First-principles data

1. CaI2O8 in P2: DFT-r2SCAN volume per atom 14 Å3/atom
2. AlPO4·H2O in #1: DFT-r2SCAN volume per atom 11 Å3/atom
3. AsMnPt in #216: DFT-r2SCAN volume per atom 18 Å3/atom
4. AlKSe2 in #15: HSEsol volume per atom 28 Å3/atom
5. EuP2Ru2 in #139: r2SCAN+rVV10 volume per atom 17 Å3/atom
6. AuCsO in #139: HSE06+D3 volume per atom 26 Å3/atom; vs lab value: volume = 26.54 Å³/atom (diffraction)
7. Ni2S3SeSn in #38: DFT-r2SCAN volume per atom 18 Å3/atom
8. Cl4F7K7Ni2 in #139: DFT-r2SCAN volume per atom 20 Å3/atom
9. Ca2Co2GaSi3 in #38: DFT-r2SCAN volume per atom 17 Å3/atom
10. rubidium fluoride in #194: DFT-PBE volume per atom 29 Å3/atom; vs lab value: RbF (Fm-3m): volume = 22.43 Å³/atom (diffraction)
11. NSiU3 in #221: DFT-r2SCAN volume per atom 20 Å3/atom
12. natisite-type lithium titanosilicate: DFT-PBEsol volume per atom 10 Å3/atom